When Cr1 N1 Y2 (R-3m) (biaxially strained by +3% in the (0001) plane) is calculated with rSCAN, the net magnetization is 0.78 μB per atom. We ran LDA on Co1 Mn8 (I4/mmm) (in the unit cell of CoNi8) and found that its net magnetization is 0.00 μB per atom. When As1 Cu1 Mn1 (P4/nmm) is calculated with HSE12 (remark: not the ground state; doubtful: it relaxed to a cell whose proportions differ from the given one's by over 8%), the net magnetization is 1.64 μB per atom. When Al2 C1 Ti6 (Fm-3m) is calculated with r2SCAN+D3(BJ), the net magnetization is 0.25 μB per atom. When Cu1 Ge2 Mn1 Pd1 (I-4m2) is calculated with PBEsol, the net magnetization is 0.71 μB per atom. When Mn2 Si2 Y1 (I4/mmm) (in the unit cell of ScMn2Si2) is calculated with PBEsol, the net magnetization is 0.64 μB per atom. When TiAuCl6 (P-1) (on the lattice of ZrAuCl6) is calculated with r2SCAN+D3(BJ), the net magnetization is 0.12 μB per atom. We ran WC on Co3 Pt2 Rh1 (P2/m) and found that its net magnetization is 1.10 μB per atom. When Mg1 Pt2 Ti1 (P4/mmm) is calculated with r2SCAN+D3(BJ)-ATM, the net magnetization is 0.15 μB per atom. When Au1 Pt1 Ru1 V1 (Pmmm) (biaxially strained by +3% in the (100) plane) is calculated with rev-vdW-DF2, the net magnetization is 0.10 μB per atom. We ran HSE06 on Cr2 In1 N3 Y6 (C2/m) (remark: not the ground state) and found that its net magnetization is 0.68 μB per atom. When Cd1 Mn2 O6 Sn1 (R3) is calculated with HSE06, the net magnetization is 0.80 μB per atom. When copper(II) metavanadate (CuV2O6) (P-1) (+1% strain applied along the [001] axis) is calculated with HSE06, the net magnetization is 0.11 μB per atom. We ran r2SCAN on fct CoPt (+2% strain applied along the [001] axis) and found that its net magnetization is 1.21 μB per atom. Experimentally, unstrained CoPt (P4/mmm) has a net moment of 1.2 μB/atom. We ran PBEsol+SOC on Co1 Mn1 (P4/mmm) and found that its net magnetization is 0.62 μB per atom. When CoNi5 (Cmmm) (on the lattice of CoCu5) is calculated with r2SCAN+rVV10, the net magnetization is 0.97 μB per atom. When Ba2 Bi1 O6 Os1 (R-3) (+0.75% strain applied along the [1-100] axis) is calculated with r2SCAN (remark: not the ground state), the net magnetization is 0.30 μB per atom. When Ag1 Au1 Ni2 (Fm-3m) is calculated with r2SCAN, the net magnetization is 0.20 μB per atom. We ran PBEsol on I1 Li1 Mn2 O6 (R3) and found that its net magnetization is 0.20 μB per atom. When Mn3 Mo1 (Immm) (biaxially strained by -2.4% in the (001) plane) is calculated with WC, the net magnetization is 0.79 μB per atom. We ran r2SCAN+rVV10 on Mo1 Se3 Te1 V1 (P3m1) and found that its net magnetization is 0.17 μB per atom. We ran vdW-DF2 on Fe1 La1 O6 Sr2 (Fm-3m) (remark: not the ground state) and found that its net magnetization is 0.30 μB per atom. We ran AM05 on AuNi3 (Pm-3m) and found that its net magnetization is 0.40 μB per atom. In experiments on Ni0.75Au0.25 (alloy, Fm-3m), the saturation moment per atom is 0.32 μB (quenched solid solution, from saturation magnetisation extrapolated to 0 K). When Co1 Mn1 Ru1 Sn1 (Pmmm) is calculated with optB88-vdW, the net magnetization is 1.01 μB per atom.